Computed values

crystal  space group  case  theory  average volume per atom [A^3/atom]  expt.
ZnBaCO3F2  P63/m  (10-10) plane strained biaxially by -1.5%  DFT (PBEsol)  12  unstrained ZnBaCO3F2 (P63/m): volume 12.56 Å³/atom (diffraction)
BiCd2NTe6  P31m  -  DFT (PBE)  29  -
CaO2  I4/mmm  -  MACE-MPA-0 (machine-learned potential)  13  -
Mg2RbCsF6  P-6m2  -  PET-MAD-S 1.6+D3(BJ) (machine-learned potential)  16  -
wurtzite GaP  P63mc  -  DFT (PBE)  21  GaP (F-43m): volume 20.24 Å³/atom (diffraction)
Pt7FeNi8  Fmmm  -  MACE-MPA-0 (machine-learned potential)  13  -
PtAgCuTa  Pmmm  -  DFT (PBE)  16  -
SiC  P3m1  [0001] axis strained uniaxially by +1%  EDIP (force field)  10  unstrained SiC (24-layer polytype, R3m): volume 10.37 Å³/atom (diffraction)